{"compound": "wurtzite BN", "system": "-3% biaxial strain in the (10-10) plane", "experiment": "unstrained BN (F-43m): volume 5.91 Å³/atom (diffraction)", "method": "DFT (r2SCAN)", "mean atomic volume [Å³ per atom]": 6}
{"compound": "MnNbS4", "space_group": "Amm2", "method": "DFT (PBE)", "remark": "doubtful: it includes the strain energy of another functional's geometry", "heat of formation [eV atom⁻¹]": -0.8}